Simulation summary

DFT (r2SCAN) predicts that Sr2PdAl (R3m) has a D(E) averaged from about 0.2 eV below to about 0.2 eV above EF of 0.788 states/eV per atom, a mean Fermi speed of 4.272 10⁵ m/s, a VRH shear modulus G of 6.76 GPa, a Young's modulus E in the Hill approximation of 18.54 GPa, a second-order elastic constant C11 of 44.23 GPa and a second-order elastic constant C12 of 29.26 GPa. DFT (r2SCAN) gives ordered Sr₀.₅Ca₀.₅As₂ (C2/m) a formation enthalpy of -0.7 eV/atom. PET-MAD-S 1.6 (machine-learned potential) predicts that CoAuCuBi3 (P-3m1) (at 3 GPa) has a volume per atom of 21 Å3/atom. MS-PBEl predicts that delta′-Ti₂N has a formation enthalpy of -1.3 eV/atom. As measured, Ti2N (P42/mnm) has a formation enthalpy of -397.4 kJ/mol (handbook value quoted as experimental). hybrid DFT (HSE06) gives reidite (ZrSiO4) (I41/a) an a-axis length of 4.731 Å, a c-axis length of 10.49 Å, a D_calc of 5.188 g/cm3, a mean nearest-neighbor separation of 1.731 Å, a d_min(O–first shell) of 1.648 Å and a longest O bond length in the first coordination shell of 1.648 Å. In the lab, it shows a = 4.73, c = 10.48 Å (scheelite-type, high-pressure phase) and a density of 5.19 g/cm³ (scheelite type). DFT-PBEsol gives Mn₂NiGaN (P4/mmm) a formation enthalpy of -0.4 eV/atom. DFT-PBEsol gives Zn₂Gd (Fd3̄m) an a-axis length of 7.626 Å, a D_calc of 8.626 g/cm3, a mean nearest-neighbor separation of 2.851 Å, a d_min(Zn–first shell) of 2.696 Å and a longest Zn bond length in the first coordination shell of 2.696 Å. DFT (r2SCAN) predicts that Cu5Zn2Ga (I4/mmm) (+3.6% uniaxial strain along [110]) has a computed band gap of 0.0 eV. DFT (LDA) gives In2TeSe (P-3m1) a volume per atom of 31 Å3/atom. DFT-PBEsol gives Hf₄CN₂ (P1̄) a D(E) averaged from about 0.4 eV below to about 0.4 eV above EF of 0.281 states/eV per atom. DFT-PBEsol predicts that CoPt₂Cu₃ (Pmmm) (remark: doubtful) has a MCA energy (positive for easy-axis anisotropy) of -0.022 meV atom⁻¹ and a K_MCA (> 0 for an easy axis) of -0.276 MJ/m³. optB88-vdW predicts that W₃MoS₆Se₂ (P3m1) (remark: doubtful: it includes the strain energy of another functional's geometry) has a formation enthalpy of -0.9 eV/atom. DFT (r2SCAN) gives Cr₂MoVN₄ (P3m1) (P3m1 ordered phase, 9% dissimilar pairs) a computed band gap of 0.0 eV. MN15-L predicts that 3R-TaS₂ (+1% strain applied along the [11̄00] axis) has a D(E) averaged from about 0.2 eV below to about 0.2 eV above EF of 0.762 states/eV per atom and a mean Fermi speed of 2.628 10⁵ m/s. vdW-DF2 predicts that YSc4Ni5 (P4/mmm) (on the lattice of YSc4Ir5) (remark: doubtful) has a D(E) averaged from about 0.2 eV below to about 0.2 eV above EF of 0.760 states/eV per atom. DFT (r2SCAN) gives In₂Ga₂P₃As (Pm) ((001) plane strained biaxially by +0.75%) a me* of 0.08 m_0.